| compound | symmetry | case | functional | average volume per atom [Å^3/atom] | measured |
|---|---|---|---|---|---|
| SnCd3STe3 | #156 | - | mBEEF | 34.2 | - |
| In6Te2Se3S | #156 | - | rev-vdW-DF2 | 31.2 | - |
| CaGa4O7 | C2/c | +2.4% uniaxial strain along [100] | MACE-MPA-0 (machine-learned potential) | 14.2 | unstrained CaGa4O7 (C2/c): volume = 13.36 Å³/atom (diffraction) |
| RuNi2Al3 | #164 | biaxially strained by +0.75% in the (11-20) plane | r2SCAN | 12.4 | - |
| TiZr5C6 | #12 | - | PET-MAD-S 1.6 (machine-learned potential) | 12.7 | - |
| Al2BN2As | #156 | - | r2SCAN-L | 12.4 | - |
| Ta5Fe | #123 | - | MACE-MPA-0 (machine-learned potential) | 17.0 | - |
| InAl5As3P3 | #156 | -1.5% axial strain in the [11-20] direction | GFN1-xTB (tight binding) | 22.2 | - |
| HfPt6Ag | Cmmm | Cmmm order | PBEsol | 15.5 | - |
| BaSiN2 | #122 | - | HSE06 | 14.3 | BaSiN2 (Cmce): volume = 15.09 Å³/atom (150 K, diffraction) |
| Lu2TaNbO8 | #3 | - | r2SCAN | 11.9 | - |
| Zr5S4 | #87 | biaxially strained by -0.75% in the (001) plane | PBEsol | 19.7 | - |
| NbRh2Al6 | Fmmm | - | MACE-MPA-0 (machine-learned potential) | 14.7 | - |
| CsGeN | P4/nmm | - | r2SCAN-L | 32.4 | - |
| Sr3Sb2P | #189 | - | MACE-MPA-0 (machine-learned potential) | 34.4 | - |
| RbLiCrO4 | #159 | - | r2SCAN | 16.4 | RbLiCrO4 (P63): volume = 16.92 Å³/atom (diffraction) |